Calculated properties

In the lab, GaP (F-43m) shows a formation enthalpy of -100 kJ/mol (298 K, thermochemical tables). We ran GGA-PBE on gallium phosphide and found that its energy of formation is -0.41 eV/atom.
When a two-dimensional (2D) nanosheet of germanium monosulfide (ε_biax = -0.5% in plane) is calculated with r²SCAN, the electron affinity is 3.32 eV.
We ran PET-OMat-S (machine-learned potential) on RuCo₄Si₁₀ (space group R3̄m) (ε_[0001] = +1.5%, uniaxial) and found that its volume is 13.4 Å³/atom.
When a two-dimensional (2D) nanosheet of CaH₂O₂ (ε_biax = +0.75% in plane) is calculated with GGA-PBE, the energy relative to the unstrained cell is 0.233 meV/atom and the mean in-plane stress, positive in tension is 0.451 N/m.
When ordered ZnS₀.₈Te₀.₂ (space group I4̄m2) is calculated with PET-OMat-S (machine-learned potential), the volume is 21.9 Å³/atom.
When Cd₂HgTe₃ (space group I4̄m2) (ε_biax = -1.6% in the (001) plane) is calculated with GGA-PBEsol, the volume is 34.0 Å³/atom.
When Pb5Ge7 (space group Cm) (on the lattice of Sn5Ge7) is calculated with GGA-PBEsol, the mean distance to the nearest neighbour is 2.677 Å and the mean distance from the Pb site to its 4 nearest neighbours is 3.076 Å.
When rock-salt scandium monocarbide is calculated with rSCAN, the density of states within about 0.2 eV of the Fermi level is 0.669 states/eV per atom and the mean Fermi velocity is 5.971 10⁵ m/s.